Computed values

SnTaS3Se [No. 6], tin-site gallium (Ga_Sn), substitution level 1/4 by vdW-DF-C09 (remark: doubtful: it includes the strain energy of another functional's geometry) -> substitution energy -0.17 eV
HCdOCl [P63mc], Br substituting for Cl, 1 in 8 by GGA-PBE -> substitution energy 0.35 eV
ordered Cd0.75Hg0.25Se0.25Te0.75 [No. 160] by PET-MAD-S 1.6 (machine-learned potential) (remark: without LO-TO splitting) -> highest zone-center phonon 168 cm⁻¹
L12 Co3Ti by PET-OMat-S (machine-learned potential) -> volume 11.4 Å³ per atom; vs experimental value: volume = 11.80 Å³/atom (diffraction)
ordered Zr0.5Ti0.5N (10-10) [No. 166], 3.6 Å thick layer by PET-OMat-S (machine-learned potential) -> surface energy 2.33 J/m²
willemite-II Si3N4 [I-43d], C substituting for N, 6.25% C by GGA-PBE -> lattice constant a 6.534 Å, mean distance from the doped site to its 3 nearest neighbours 1.834 Å, change in volume per atom 1.197 %
TaNbC2 [P-6m2], (11-20) surface, 7.8 Å film by PW91 -> work function 4.22 eV
chalcopyrite GaCuS2 (110) [No. 122], 5.6 Å thick layer by r²SCAN -> surface energy 0.54 J/m²
PdSi (001) [No. 59], 20.0 Å thick layer by r2SCAN+rVV10 (remark: doubtful: it includes the strain energy of another functional's geometry) -> surface energy 1.37 J/m²
BN [No. 42], nitrogen-site carbon (C_N), substitution level 1/12 by rev-vdW-DF2 -> net spin moment of the cell 0.999 μB, largest spin moment on one atom 0.273 μB
Si7C [No. 215] by PET-OMat-S (machine-learned potential) -> formation energy 0.16 eV per atom
CaSnTa2O7 [Imma] by DFT-LDA -> electron effective mass 0.81 electron masses
ordered Ge1.5Si1.5N4 [No. 9], germanium-site antimony (Sb_Ge) (site 2 of 3), substitution level 1/6 by MACE-MPA-0+D3(BJ) (machine-learned potential) -> substitution energy 2.86 eV
ordered In0.25Ga0.75Sb [No. 160] by GGA-PBE -> formation energy -0.13 eV per atom
W2B [No. 140], tungsten-site molybdenum (Mo_W), biaxial ε∥ = -2% on (001), doping level 1/16 by BLYP -> density of states within about 0.4 eV of the Fermi level 0.561 states/eV per atom
SnBi2PbO6 [No. 146], bismuth-site germanium (Ge_Bi) (site 2 of 2), substitution level 1/8 by DFT-LDA -> mean distance from the doped site to its 6 nearest neighbours 1.922 Å, change in volume per atom -0.287 %
Y2SbNbO8 [C2] by GGA-PBEsol -> lattice constant a 6.993 Å, lattice constant b 10.89 Å, lattice constant c 5.057 Å, density 5.926 g/cm³, mean distance to the nearest neighbour 1.974 Å, mean distance from Sb to its 4 nearest neighbours 1.947 Å
Hg2CdSeTe2 (11-20) [No. 156], 6.9 Å thick layer by GGA-PBE -> ionization energy 5.16 eV
2H-MnBaO3 (11-20) [No. 194], 5.8 Å thick layer by GGA-PBE (remark: not the ground state) -> largest spin moment on one atom 2.370 μB
ZrSeTe [No. 156], 2D sheet, thickness 1 layer by rev-vdW-DF2 -> density of states within about 0.2 eV of the Fermi level 0.267 states/eV per atom
LaMn2Ge2 [I4/mmm], (101) surface, 3.8 Å film by GGA-PBEsol (remark: doubtful: it includes the strain energy of another functional's geometry) -> surface energy 1.72 J/m²
ordered Hg0.4Zn0.6S0.8Se0.2 [No. 44] by GGA-PBEsol -> hole mass (harmonic mean over directions) 0.176 m_e, shear modulus (Hill average) 23.79 GPa, Young's modulus (Hill average) 64.08 GPa, Poisson's ratio (Hill average) 0.347, longitudinal speed of sound in a polycrystal 4.096 km/s
CuAl2 (001) [No. 12], 4.5 Å thick layer by GGA-PBE -> surface energy 0.78 J/m²
B1 YbTe (001), 6.2 Å thick layer by HSE03 (remark: 4f levels left out) -> electron affinity 2.83 eV
ordered Ga0.5Al0.5Sb [No. 160], aluminum-site lead (Pb_Al), substitution level 1/7 by GGA-PBEsol -> computed gap between filled and empty levels 0.000 eV
bronze-phase TiO2 (100), 17.3 Å thick layer by PBEsol+U -> ionization energy 7.23 eV; vs experimental value: TiO2 (phase not stated): ionisation energy = 7.3 eV
Sb2O3 [Pccn], (001) surface, 8.1 Å film by GGA-PBEsol -> electron affinity 3.64 eV
GeSi5 [No. 44], silicon-site magnesium (Mg_Si) (next to 2 Ge and 2 Si), substitution level 1/25 by GGA-PBE (remark: doubtful: the moment doesn't fit the electron count, so bands are partly filled on this k-mesh) -> net spin moment of the cell 0.706 μB, largest spin moment on one atom 0.062 μB
CaSi, slab model of the (001) surface, approx. thickness 8 Å, Ba instead of the outermost Ca by GGA-PBEsol -> computed band gap 0.00 eV
TiCo2Mn [Fm-3m] by DFT-LDA (remark: doubtful) -> density of states within about 0.4 eV of the Fermi level 0.756 states/eV per atom
CdTe (110), 9.1 Å thick layer by r²SCAN -> surface energy 0.26 J/m²
TlYS2 [R-3m], (11-20) surface, 5.9 Å film by WC -> electron affinity 3.33 eV